Simulation summary

crystal  space group  case  functional  remark  highest zone-center phonon [cm⁻¹]  expt.
VZrS4  I-4  -  PET-OMat-S (machine-learned potential)  without LO-TO splitting  400  -
IrZr₆Se₂  P6̄2m, hexagonal  -  SevenNet-l3i5 (machine-learned potential)  without LO-TO splitting  239  -
Zr4InSiC2  P-6m2  -  SevenNet-l3i5 (machine-learned potential)  without LO-TO splitting  495  -
CaYIr2Ga  Imm2  -  PBEsol  without LO-TO splitting  233  -
CuCo₄Ti  F4̄3m, cubic  -  r²SCAN  doubtful; without LO-TO splitting  408  -
Co₂VNb₃Si₄  C2, monoclinic  -  PET-OMat-S (machine-learned potential)  without LO-TO splitting  487  -
FeRh₄La₂P₃  P4̄m2, tetragonal  -  PET-OMat-S (machine-learned potential)  without LO-TO splitting  354  -
InNbScC  P3̄m1, trigonal  -  PBEsol  without LO-TO splitting  629  -
AlZnAg₂Sc₄  R3̄m, rhombohedral  -  PBEsol  without LO-TO splitting  280  -
BiIn₂  Fm3̄m, cubic  -  r²SCAN  doubtful: differences from other cells or methods may come from unequal k-meshes, smearings or other settings; without LO-TO splitting  85  -
In₅Zr₄Mg  P4/mmm, tetragonal  -  PBEsol  without LO-TO splitting  200  -
C₂H₆N₄Se₂  P2₁/c, monoclinic  under an applied pressure of 4.5 GPa  PET-MAD-S 1.6+D3(BJ) (machine-learned potential)  doubtful: it relaxed to a cell whose proportions differ from the given one's by over 8%; without LO-TO splitting  3311  -
ordered Sr₀.₅Ca₁.₅IrAgN  Fmmm, orthorhombic  -  vdW-DF2  without LO-TO splitting  805  -
CoTa₁₅  Cmmm, orthorhombic  -  SevenNet-0 (machine-learned potential)  without LO-TO splitting  163  -
BiFe₂Sr₂PN  Cm, monoclinic  -  PET-OMat-S (machine-learned potential)  without LO-TO splitting  736  -
GaNiCo₈Nb₂  P3m1, trigonal  -  SevenNet-0 (machine-learned potential)  without LO-TO splitting  359  -
Cu₃Ir₄Fe₂  C2/m, monoclinic  -  PET-OMat-S (machine-learned potential)  without LO-TO splitting  236  -
ScInGe₂O₇  C2, monoclinic  -  MACE-MPA-0+D3(BJ) (machine-learned potential)  without LO-TO splitting  913  -
Na2CrO4  R-3  +1% biaxial strain in the (0001) plane  r²SCAN  without LO-TO splitting  969  -
Mn₆Mo₂CrSi₃  C2/m, monoclinic  -  PBEsol  without LO-TO splitting  382  -
Y₄GeSe₃  P2/c, monoclinic  -  SevenNet-0 (machine-learned potential)  without LO-TO splitting  212  -
Co₄FeSi  C2/m, monoclinic  -  MACE-MPA-0 (machine-learned potential)  without LO-TO splitting  310  -
P₉Se₄S₂  P1̄, triclinic  -  PET-OMAD-S (machine-learned potential)  without LO-TO splitting  493  -
NiZrO3  R-3  -  MACE-MPA-0 (machine-learned potential)  without LO-TO splitting  623  -
C₂H₅F₆N₂As  P2₁/c, monoclinic  -  r2SCAN+D4  without LO-TO splitting  3443  -
Ni₂Co₃Mo₃  Pmm2, orthorhombic  -  r²SCAN  doubtful; without LO-TO splitting  323  -
HgPbSe₂  C2/m, monoclinic  -  MACE-MPA-0 (machine-learned potential)  without LO-TO splitting  126  -
InCuPdZr  F4̄3m, cubic  -  PET-OMat-S (machine-learned potential)  without LO-TO splitting  170  -
BiScTe  P4/nmm, tetragonal  -  PET-OMAD-S (machine-learned potential)  without LO-TO splitting  201  -
TiNb2Ga3  Cmmm  -  PBEsol  without LO-TO splitting  275  -
In₂Au₄Ba₃  C2/m, monoclinic  -  PET-OMAD-S (machine-learned potential)  without LO-TO splitting  137  -
Mg2Si  Fm-3m  -  LDA  without LO-TO splitting  288  highest zone-centre phonon 266.9 cm⁻¹ (300 K, infrared-active TO mode)